Debye temperature: theory against experiment

hexagonal Sc3In (P63/mmc)
- lab: 343 K (from elastic constants, sound velocity)
- calculated, PBEsol: 351 K
- calculated, r2SCAN: 357 K
- calculated, LDA: 345 K
- calculated, revPBE: 337 K
- calculated, PBE: 343 K

Mo3Se4 (R-3)
- lab: 177 K (Chevrel phase, ceramic, calorimetric, nominal Mo6.3Se8 sample, heat pulse calorimetry)
- calculated, r2SCAN: 209 K

Y3Ir (Pnma)
- lab: 197 K (cementite Fe3C-type orthorhombic, ceramic, calorimetric, low-temperature heat capacity fit)
- calculated, r2SCAN: 190 K

EuRu4Sb12 (Im-3)
- lab: 262 K (filled skutterudite, single crystal, calorimetric, with separate Einstein mode)
- calculated, HSE06: 287 K
- calculated, r2SCAN: 286 K
- calculated, PBE: 267 K
- calculated, PBEsol: 276 K
- calculated, PBE0: 313 K

alpha-Ti3AlC2
- lab: 765 K (312 MAX phase, calorimetric)
- calculated, LDA: 798 K
- calculated, HSE06: 827 K
- calculated, r2SCAN: 801 K
- calculated, PBE: 771 K
- calculated, PBE0: 835 K

CeCu2Si2 (I4/mmm)
- lab: 200 K (approximate)
- calculated, r2SCAN: 446 K

YAl2Si2 (P-3m1)
- lab: 390 K (CaAl2Si2 type, polycrystal, calorimetric, sample contains up to 5% Al impurity, relaxation calorimetry)
- calculated, r2SCAN: 457 K
- calculated, PET-OMAD-S (machine-learned potential): 411.3 K

LaCu3Ru4O12 (Im-3)
- lab: 480 K (polycrystal, calorimetric, T³ term of the heat capacity)
- calculated, r2SCAN: 535 K